Simulation summary

LDA+U predicts that ScFeBi₂O₆ [R3] has a largest spin moment on one atom of 4.097 μB.

PBEsol gives GeSi3C3Sn [C2] (+3% biaxial strain in the (001) plane) (remark: doubtful: the gap is so narrow that the bands may be inverted) a hole mass (harmonic mean over directions) of 0.475 m_e.

AM05 gives rock-salt calcium monosulfide [Fm3̄m] (biaxial ε_∥ = +2.4%, (111) plane) (remark: without LO-TO splitting) a top optical phonon of 208 cm-1. Experiment gives unstrained CaS (Fm-3m) a highest zone-centre phonon of 229 cm⁻¹ (single crystal, infrared reflection).

PBE predicts that Ga₂NSb [P4̄m2] has a volume of 20 Å³/atom.

PBE+D3(BJ) gives diantimony triselenide (Sb₂Se₃) [Pnma] (+1.5% biaxial (100) strain at constant perpendicular cell length) a mean distance to the nearest neighbour of 2.687 Å, a shortest distance from Sb to its first shell of neighbours of 2.633 Å and a longest distance from Sb to its first shell of neighbours of 3.169 Å.

PBE predicts that elemental rhodium (Rh) has a density of 12.14 g/cm³, a mean distance to the nearest neighbour of 2.710 Å, a lattice constant a of 3.832 Å and a mean distance from the Rh site to its 12 nearest neighbours of 2.710 Å. In experiments on it, the density is 12.44 g/cm³ (at STP) and a = 3.8 Å (fcc).

revTPSS predicts that lanthanum orthotantalate (LaTaO₄) [P4̄m2] has a volume of 13 Å³/atom. Measurements on LaTaO4 (Cmc21) find a volume of 13.72 Å³/atom (diffraction).

PET-MAD-S 1.6 (machine-learned potential) predicts that HfNb4C2N3 [R3m] has a shear modulus (Hill average) of 118.8 GPa, a Young's modulus (Hill average) of 310.5 GPa, an elastic constant C11 of 420.5 GPa, an elastic constant C12 of 183.1 GPa, an elastic constant C13 of 207.4 GPa and an elastic constant C33 of 376.5 GPa.

PBEsol predicts that Zn₄CdS₄Se [R3m] (-2.4% [112̄0] uniaxial strain) has a lattice constant a of 3.891 Å, a lattice constant c of 48.24 Å, a density of 4.659 g/cm³, a mean distance to the nearest neighbour of 2.344 Å, a shortest distance from Zn to its first shell of neighbours of 2.308 Å and a longest distance from Zn to its first shell of neighbours of 2.434 Å.

PBEsol predicts that Sn3Ge3N8 [R3] has a mean electron mass of 0.13 m_e.

PBEsol gives Sc4InN5 [I4/m] a computed band gap of 0.9 eV.

PBE gives LaAl2Zn2 [P-3m1] an energy of formation of -0.1 eV/atom.

PBEsol gives InNaClI [P4/mmm] a hole mass (harmonic mean over directions) of 0.136 m_e.

PET-MAD-S 1.6 (machine-learned potential) predicts that MoW₂HfN₄ [P3̄m1] (biaxial ε_∥ = -1.2%, (112̄0) plane) has an energy relative to the unstrained cell of 5.877 meV/atom and a mean in-plane stress, positive in tension of -7.352 GPa.

PET-OMAD-S (machine-learned potential) gives Cu₂CsBr₃ [Cmcm] (under 3 GPa) a volume of 24 Å³/atom. Experimentally, Cu2CsBr3 (Cmcm) at ambient pressure has a volume of 29.52 Å³/atom (diffraction).

PBEsol gives Ti₃SrCa₂O₉ [Amm2] ([100] axis strained by -4.5%, remaining dimensions unchanged) a hole mass (harmonic mean over directions) of 1.205 m_e, an energy relative to the unstrained cell of 28.22 meV/atom and a uniaxial stress, positive in tension of -17.55 GPa.

MACE-MPA-0 (machine-learned potential) gives TiSiGeNbO₈ [I4̄m2] an elastic constant C44 of 59.14 GPa, a Poisson's ratio (Hill average) of 0.331, a longitudinal speed of sound in a polycrystal of 7.833 km/s, a transverse speed of sound in a polycrystal of 3.941 km/s and an elastic Debye temperature of 594.1 K.

revTPSS gives calcium metal (Ca) [P6₃/mmc] a density of states within about 0.2 eV of the Fermi level of 1.284 states/eV per atom and a mean Fermi velocity of 3.152 10⁵ m/s.

MACE-MPA-0 (machine-learned potential) predicts that cubic perovskite magnesium metastannate has a volume of 13 Å³/atom.

PBEsol predicts that ZrPtGe2 [Pmn21] (+3.6% biaxial strain in the (010) plane, other dimensions held) (remark: doubtful) has a longest distance from Zr to its first shell of neighbours of 3.202 Å.

PET-OMat-S (machine-learned potential) gives RuCuAl4 [P4/nmm] (-2% biaxial strain in the (001) plane) (remark: without LO-TO splitting) a top optical phonon of 327 cm-1.

PBE predicts that Ga₂NP [R3m] has a volume of 16 Å³/atom.

revPBE predicts that β-gallium sesquioxide has a computed smallest direct gap of 2.399 eV. In experiments on it, the smallest direct gap is 4.76 eV (β, monoclinic).

HSE06@PBE gives Zn₂Mg₂S₃Se [P3m1] a computed band gap of 3.0 eV.